DFT results

DFT-PBEsol run on VTiC2 [P4/mmm] finished: bulk modulus B = 292 GPa
DFT-PBEsol run on CdSe [P63/mmc] finished: G_Hill = 13.02 GPa, Young's modulus (Voigt–Reuss–Hill average) = 36.79 GPa, stiffness matrix element C11 = 91.45 GPa, stiffness matrix element C12 = 60.14 GPa, stiffness matrix element C13 = 53.44 GPa, stiffness matrix element C33 = 117.5 GPa; vs lab value: CdSe (P63mc): shear modulus = 15.29 GPa (polycrystal, 295 K, from pulse-echo speeds of sound), Young's modulus = 42 GPa
rVV10 run on ordered Hf0.75Zr0.25N [Imm2] (remark: doubtful: it includes the strain energy of another functional's geometry) finished: heat of formation = -1.74 eV atom⁻¹
DFT (r2SCAN) run on LiZr2S4 [C2/m], -1.2% biaxial strain in the (100) plane finished: cell volume per atom = 20.1 Å³ per atom
GFN1-xTB (tight binding) run on ordered Sn0.2Si0.8C [R3m], +1% (0001) biaxial strain finished: electron effective mass m* = 0.66 m_e
DFT-PBEsol run on PbBi2TiO6 [R3], +2% biaxial strain in the (0001) plane finished: cell volume per atom = 15.0 Å³ per atom
DFT-PBE run on ordered Ba0.5Sr0.5HfO3 [Fm-3m] (remark: without LO-TO splitting) finished: highest optical phonon frequency at Γ = 819 cm^-1
DFT-PBEsol run on ordered Ti0.5Hf0.5SnO4 [P-1] finished: cell volume per atom = 11.8 Å³ per atom